Calculated properties

V10InGa (C2/m) was studied in r2SCAN meta-GGA (remark: without LO-TO splitting), where its highest optical phonon frequency at Γ equals 334 1/cm.
SnGeSi4 (P3m1) was studied in DFT (PBEsol) (remark: without LO-TO splitting), where its highest optical phonon frequency at Γ equals 471 1/cm.
zinc blende BeSe was studied in DFT-LDA (remark: without LO-TO splitting), where its highest optical phonon frequency at Γ equals 524 1/cm. As measured, BeSe (F-43m) has a highest zone-centre phonon of 501 cm⁻¹ (film, Raman scattering).
Within DFT (PBEsol), YCsSeTe (R3m) (remark: without LO-TO splitting) is found to have a highest optical phonon frequency at Γ of 191 1/cm.